At the DFT-r2SCAN level, SnSi3 in Pmmn (-1.5% biaxial strain in the (010) plane) shows a strain energy per atom of 5.779 meV per atom and an average in-plane stress (σ_xx + σ_yy)/2 (tensile > 0) of -2.671 GPa.
At the WC level, Au2Mo in Fd-3m shows a N(E) within ~0.2 eV of E_F of 1.111 states/eV per atom.
According to GFN1-xTB (tight binding), Nb4S3Se5 in P3m1 (remark: doubtful: it relaxed to a cell whose proportions differ from the given one's by over 8%) has a frequency of the lowest Γ-point optical mode (negative values denote imaginary frequencies) of -41.56 cm⁻¹.
According to EAM (force field), AgNiPt8 in P2/m has a G_H of 65.64 GPa, a Hill Young's modulus E_H of 181.3 GPa, a highest Γ-point phonon frequency of the simulation cell of 218.4 cm⁻¹, an E_mix (ref. Pt4Ni and Pt4Ag, both R-3m) of 19.95 meV per atom, a ν_VRH of 0.381 and a longitudinal sound speed in the polycrystalline material of 4.189 km/s.
According to HSE06+D3, hydrogen in P63/mmc (remark: without LO-TO splitting) has an ω_max(Γ) of 4382 cm⁻¹.
At the DFT-HSE06 level, Au9V2Nb in P-3m1 (remark: doubtful: the cell and its end members may not have kept one structure) shows an E_mix (ref. VAu3 and NbAu3, both Pm-3m) of -41.12 meV per atom.
At the DFT-HSE06 level, titanium tetrafluoride in Fdd2 shows a computed VBM–CBM gap of 6.70 eV.
According to GW (G0W0 from PBE), Ti2Mg2SrO7 in Imm2 (pressure: 8 GPa) has a computed lowest direct bandgap of 4.644 eV.
According to DFT-PBEsol, In3AlP3As in Amm2 (-2.4% biaxial strain in the (010) plane) (remark: doubtful) has a mean clamped-ion dielectric constant of 10.70 and an orientationally averaged refractive index in the long-wavelength limit of 3.270.
According to DFT-r2SCAN, Al2MnCr3 in P4mm (with the lattice vectors of Cr3MnGa2) has a mean nearest-neighbor separation of 2.427 Å and an Al-site bond length averaged over the 14 nearest neighbours of 2.692 Å.
At the SCAN level, ZrNiCuAl in F-43m shows a computed VBM–CBM gap of 0.00 eV.
At the DFT-r2SCAN level, SnCdNa2Se3S in P1 shows a mean clamped-ion dielectric constant of 4.656 and an orientationally averaged refractive index in the long-wavelength limit of 2.158.
According to PET-OMat-S (machine-learned potential), PdAuCaGe2 in I-4m2 has a G_H of 22.36 GPa, a Hill Young's modulus E_H of 61.17 GPa, a C11 of 122.1 GPa, a C12 of 34.23 GPa, a C13 of 65.82 GPa and a C33 of 129.7 GPa.
At the DFT-PBEsol level, Ga7P4As3 in R3m (remark: doubtful) shows a total (electronic + ionic) dielectric constant of 13.8.
At the optB88-vdW level, Ni2PtCoFe2 in P4mm (under biaxial strain of -0.8% in the (110) plane) shows a N(E) within ~0.2 eV of E_F of 1.013 states/eV per atom, a spin polarization P close to the Fermi level of -61.64 % and a highest spin magnetic moment among all atomic sites of 2.663 Bohr magnetons.
At the DFT (LDA) level, Te2Se in P63mc (pressure: 6 GPa) (remark: without LO-TO splitting) shows an ω_max(Γ) of 217 cm⁻¹.
At the rVV10 level, Tl4I3Cl in Cm shows a G_H of 6.47 GPa, a Hill Young's modulus E_H of 17.41 GPa, a highest Γ-point phonon frequency of the simulation cell of 119.2 cm⁻¹, an E_mix (ref. TlI and TlCl, both Cmcm) of 20.39 meV per atom and a ν_VRH of 0.346.
According to DFT-PBEsol, Pb5Sb2OTe in P4/mmm has a frequency of the lowest Γ-point optical mode (negative values denote imaginary frequencies) of -101.4 cm⁻¹.
According to DFT-PBEsol, Y2GeS in I-42d has a formation energy per atom of -0.97 eV/atom.
According to MACE-MPA-0 (machine-learned potential), Zr2FeLiO6 in R3 has a C44 of 47.42 GPa, a ν_VRH of 0.313, a longitudinal sound speed in the polycrystalline material of 6.521 km/s, a transverse sound velocity v_t of the polycrystalline aggregate of 3.403 km/s and a Debye temperature Θ_D from the average sound velocity of 495.7 K.
At the DFT-PBEsol level, yttrium orthovanadate in P4/nbm (remark: without LO-TO splitting) shows an ω_max(Γ) of 798 cm⁻¹. In experiments on YVO4 (I41/amd), the highest zone-centre phonon is 890 cm⁻¹ (spontaneous Raman).
According to HSE12, Zr2SSe2Te in Pm (under uniaxial strain of +0.8% in the [001] direction) has a computed VBM–CBM gap of 0.52 eV.
According to DFT-HSE06, Ag2Au2ZrScMg2 in P-4m2 has a N(E) within ~0.2 eV of E_F of 0.514 states/eV per atom.
At the evGW0@r2SCAN level, MoWO4 in R3m shows a computed lowest direct bandgap of 2.228 eV.